PBEsol+DMFT predicts that orthorhombic Fe1 Ir3 in Cmcm, no. 63 has a max. long-lived d moment (PM state) of 0.978 Bohr magnetons, a maximum instantaneous local moment of a d shell of 2.091 Bohr magnetons and a quasiparticle mass enhancement of 1.492.
MS0 predicts that AlTaO4 in P21/c (remark: doubtful: it includes the strain energy of another functional's geometry) has a ΔH_f of -3.1 eV per atom.
r2SCAN gives orthorhombic Ir1 O8 Sb1 Tl2 in Cmmm, no. 65 a D(E) averaged from about 0.4 eV below to about 0.4 eV above E_F of 0.124 states/eV per atom, a spin polarization P close to the Fermi level of 31.92 % and a largest single-site spin moment (m_max) of 1.077 Bohr magnetons.
PBEsol predicts that tetragonal Ag3 Ga2 Se6 Y1 in I-4, no. 82 has a mean atomic volume of 26 Å^3/atom.
PBEsol+DMFT gives rhombohedral C2 Hf3 Mo1 N2 in R-3m, no. 166 a max. long-lived d moment (PM state) of 0.102 Bohr magnetons, a maximum instantaneous local moment of a d shell of 1.745 Bohr magnetons and a quasiparticle mass enhancement of 1.055.
MS-B86bl gives hexagonal B3 Co2 in P63/mmc, no. 194 a D(E) averaged from about 0.2 eV below to about 0.2 eV above E_F of 0.473 states/eV per atom.
r2SCAN predicts that cubic Bi1 Br6 Cs2 In1 in Fm-3m, no. 225 (under biaxial strain of +1% in the (001) plane) has a calculated lowest direct bandgap of 0.938 eV.
r2SCAN predicts that rhombohedral Ba1 O8 Pt4 in R-3m, no. 166 has a mean atomic volume of 16 Å^3/atom.
GW (G₀W₀@PBEsol) predicts that rock-salt scandium monoselenide in Fm-3m, no. 225 has a D(E) averaged from about 0.2 eV below to about 0.2 eV above E_F of 0.570 states/eV per atom and a mean magnitude of the group velocity on the Fermi surface of 7.150 10⁵ m/s.
LDA predicts that CsCl-type plutonium antimonide has a mean atomic volume of 24 Å^3/atom. As measured, PuSb (Fm-3m) has a volume of 30.15 Å³/atom (diffraction).
r2SCAN+rVV10 predicts that naphthalene (C10H8) (at 1 gigapascals) has a CBM effective mass of 2.73 m0.
r2SCAN predicts that orthorhombic Cu1 Nb1 Pd6 in Amm2, no. 38 has a mean atomic volume of 15 Å^3/atom.